Calculations on rhombohedral SnSi<sub>4</sub>C<sub>3</sub>Ge<sub>2</sub> (space group R3m) with r2SCAN+rVV10 yield a V/N of 14.8 Å³ per atom.
Calculations on Pb5C3Ge2 (space group P3m1) (at 1.5 GPa) with rev-vdW-DF2 yield a V/N of 22.8 Å³ per atom.
In the lab, WO3 (P21/c) shows a volume of 13.24 Å³/atom (diffraction). Calculations on orthorhombic tungsten(VI) oxide (space group Cmcm) with r²SCAN yield a V/N of 14.0 Å³ per atom.
Calculations on Ca2MnVO6 (space group P4/mmm) with PET-OMat-S (machine-learned potential) yield a V/N of 11.3 Å³ per atom.
With PBEsol, we obtain for hexagonal HfTa<sub>2</sub>NbN<sub>4</sub> (space group P-6m2) (+1.2% biaxial strain in the (0001) plane) a V/N of 10.8 Å³ per atom.
Calculations on Fe5Co2 (space group Fmmm) (-1.2% biaxial strain in the (001) plane) with PET-OMat-S (machine-learned potential) yield a V/N of 11.2 Å³ per atom.
Calculations on HfZrAs4 (space group Pmn21) (-1.5% biaxial strain in the (100) plane) with MACE-MPA-0 (machine-learned potential) yield a V/N of 18.6 Å³ per atom.
With PET-MAD-S 1.6 (machine-learned potential), we obtain for Na2CdSi (space group F-43m) a V/N of 20.4 Å³ per atom.
With vdW-DF2, we obtain for hexagonal Ti<sub>4</sub>ZnGaC<sub>2</sub> (space group P-6m2) a V/N of 14.7 Å³ per atom.
With LDA, we obtain for Pb3Ge5 (space group C222) a V/N of 22.5 Å³ per atom.
When unstrained Bi2O2Se (I4/mmm) is measured, the volume is 18.49 Å³/atom (diffraction). With PET-OMat-S (machine-learned potential), we obtain for tetragonal bismuth oxyselenide (space group I4/mmm) (+1.5% uniaxial strain along [001]) a V/N of 19.3 Å³ per atom.
As measured, Pd (Fm-3m) at ambient pressure has a volume of 14.71 Å³/atom (diffraction). Calculations on fcc palladium (at 5 GPa) with GFN1-xTB (tight binding) yield a V/N of 15.4 Å³ per atom.
Calculations on monoclinic RuCo<sub>3</sub>Si<sub>8</sub> (space group C2/m) (at 10 GPa) with GFN1-xTB (tight binding) yield a V/N of 13.6 Å³ per atom.
Calculations on trigonal Ir<sub>3</sub>Co<sub>7</sub> (space group P3m1) (-0.5% biaxial strain in the (0001) plane) with PBEsol yield a V/N of 11.7 Å³ per atom.
Calculations on cubic ordered Cd<sub>0.25</sub>Hg<sub>0.75</sub>Te (space group P-43m) with PBEsol yield a V/N of 34.4 Å³ per atom.
Calculations on tetragonal La<sub>2</sub>CuGa (space group P4/mmm) with PBE yield a V/N of 25.7 Å³ per atom.
Calculations on Pd3Ag3Sn2 (space group Pmm2) with MACE-MPA-0 (machine-learned potential) yield a V/N of 17.8 Å³ per atom.
Experiment gives MgAl2S4 (Pnma) a volume of 19.10 Å³/atom (diffraction). With WC, we obtain for spinel magnesium thioaluminate a V/N of 18.7 Å³ per atom.
With MEAM (force field), we obtain for tetragonal Mn<sub>3</sub>Co<sub>2</sub>Ni (space group P4/mmm) (+0.8% biaxial strain in the (001) plane) a V/N of 11.5 Å³ per atom.
Calculations on trigonal PdNi<sub>2</sub> (space group P-3m1) with PBEsol yield a V/N of 12.0 Å³ per atom.
Experimentally, In2CdO4 (Fd-3m) at ambient pressure has a volume of 13.75 Å³/atom (diffraction). Calculations on In2CdO4 (space group I4/mmm) (at 4 GPa) with PBEsol yield a V/N of 12.7 Å³ per atom.
With PET-OMAD-S+D3(BJ) (machine-learned potential), we obtain for monoclinic ordered LiGa<sub>0.5</sub>Al<sub>0.5</sub>O<sub>2</sub> (space group C2/m) (-1.5% biaxial strain in the (010) plane) a V/N of 8.0 Å³ per atom.
Calculations on hexagonal WHfS<sub>4</sub> (space group P-6m2) (-0.8% biaxial strain in the (0001) plane) with rev-vdW-DF2 yield a V/N of 19.5 Å³ per atom.
Measurements on Sn2S3 (Pnma) find a volume of 23.28 Å³/atom (diffraction). Calculations on ottemannite tin sesquisulfide with rVV10 yield a V/N of 24.5 Å³ per atom.